| Formula | Space group | System | Functional | Result | experiment |
|---|---|---|---|---|---|
| BaInP | I4$_1$md | pressure: 4.5 GPa | DFT (PBEsol) | lattice parameter a 4.642 Å; c lattice constant 14.68 Å; density ρ 5.946 g/cm³; average nearest-neighbor distance 2.763 Å; minimum first-shell distance around Ba 3.271 Å; maximum first-shell bond length around barium 3.555 Å | - |
| YMoSe$_3$ | P3m1 | (0001)-plane biaxial strain: +1.2% | PBE+D3(BJ) | lattice parameter a 3.992 Å; c lattice constant 9.439 Å; density ρ 5.376 g/cm³; average nearest-neighbor distance 2.560 Å; minimum first-shell distance around Mo 2.423 Å; maximum first-shell bond length around molybdenum 2.467 Å | - |
| In$_2$Ga$_2$Al$_3$P$_7$ | I$\bar{4}$m2 | uniaxial [001] strain of -2% | DFT (PBEsol) | lattice parameter a 3.968 Å; c lattice constant 38.26 Å; density ρ 3.677 g/cm³; average nearest-neighbor distance 2.389 Å; minimum first-shell distance around P 2.365 Å; maximum first-shell bond length around phosphorus 2.510 Å | - |
| NbOI2 | C2 | -2% uniaxial strain along [001] | PBE+D3(BJ) | lattice parameter a 15.28 Å; cell length b 3.894 Å; c lattice constant 7.361 Å; density ρ 5.696 g/cm³; average nearest-neighbor distance 2.337 Å; minimum first-shell distance around Nb 1.852 Å | NbOI2 (C2): a = 15.113, b = 3.939, c = 7.528 Å (single crystal, 296 K, single-crystal X-ray diffraction, on the paper's own axes) |
| 1T-PtSe2 | P-3m1 | - | PBE+D3(BJ) | lattice parameter a 3.772 Å; c lattice constant 4.820 Å; density ρ 9.871 g/cm³; average nearest-neighbor distance 2.526 Å | a = 3.728, c = 5.081 Å (1T), density 9.53 g/cm³ |
| MnCo$_2$GaC | P4/mmm | - | DFT (PBE) | lattice parameter a 3.770 Å; c lattice constant 3.767 Å | - |
| NiCu$_2$Al | Cmmm | (010)-plane biaxial strain: -3% | DFT (PBE) | lattice parameter a 4.932 Å; cell length b 7.452 Å; c lattice constant 2.635 Å; density ρ 7.298 g/cm³; average nearest-neighbor distance 2.466 Å; minimum first-shell distance around Al 2.466 Å | - |
| GaAl$_2$P$_3$ | Cc | (010)-plane biaxial strain: +2.4% | DFT (PBE) | lattice parameter a 6.905 Å; cell length b 11.54 Å; c lattice constant 6.906 Å; density ρ 2.774 g/cm³; average nearest-neighbor distance 2.397 Å; minimum first-shell distance around Ga 2.403 Å | - |
| InGa$_2$AlO$_6$ | R3 | uniaxial [0001] strain of +0.5% | DFT (PBEsol) | lattice parameter a 5.083 Å; c lattice constant 13.54 Å; density ρ 6.201 g/cm³; average nearest-neighbor distance 1.935 Å; minimum first-shell distance around O 1.900 Å; maximum first-shell bond length around oxygen 2.272 Å | - |
| Sc$_4$IrPtGa$_2$ | R$\bar{3}$m | (0001)-plane biaxial strain: +0.8% | DFT (PBEsol) | lattice parameter a 4.658 Å; c lattice constant 22.50 Å; density ρ 8.323 g/cm³; average nearest-neighbor distance 2.796 Å; minimum first-shell distance around Sc 2.784 Å; maximum first-shell bond length around scandium 2.858 Å | - |
| ZrRu$_2$ | P6$_3$/mmc | pressure: 4.5 GPa | DFT (PBE) | lattice parameter a 5.142 Å; c lattice constant 8.518 Å; density ρ 9.992 g/cm³; average nearest-neighbor distance 2.686 Å; Ru-site bond distance averaged over the first neighbor shell 2.780 Å | ZrRu2 (C14, P63/mmc) at ambient pressure: a = 5.144, c = 8.504 Å |
| BiI3-type FeCl$_3$ | - | - | rVV10 | lattice parameter a 6.119 Å; c lattice constant 16.91 Å; density ρ 2.947 g/cm³; average nearest-neighbor distance 2.350 Å | a = 6.065, c = 17.44 Å (BiI3 type, 4 K), density 2.912 g/cm³ (molysite, calculated from cell, X-ray) |
| Pb$_4$As | I4/mmm | - | DFT (PBE) | lattice parameter a 3.706 Å; c lattice constant 21.73 Å; density ρ 10.06 g/cm³; average nearest-neighbor distance 3.255 Å; minimum first-shell distance around Pb 3.139 Å; maximum first-shell bond length around lead 3.706 Å | - |
| W4S3Se5 | Cm | +0.75% biaxial strain in the (100) plane | PBE+D3(BJ) | lattice parameter a 25.66 Å; cell length b 3.256 Å; c lattice constant 5.637 Å; density ρ 8.863 g/cm³; average nearest-neighbor distance 2.466 Å; minimum first-shell distance around Se 2.533 Å | - |
| ScNb$_3$ | P2/m | uniaxial [100] strain of -3% | DFT (PBEsol) | lattice parameter a 2.760 Å; cell length b 4.728 Å; c lattice constant 5.651 Å; density ρ 7.378 g/cm³; average nearest-neighbor distance 2.760 Å; minimum first-shell distance around Nb 2.760 Å | - |
| Mn3Fe4Co | C2/m | - | DFT (PBEsol) | lattice parameter a 7.870 Å; cell length b 5.537 Å; c lattice constant 5.587 Å; density ρ 8.558 g/cm³; average nearest-neighbor distance 2.406 Å; β (conventional cell) 134.6 ° | - |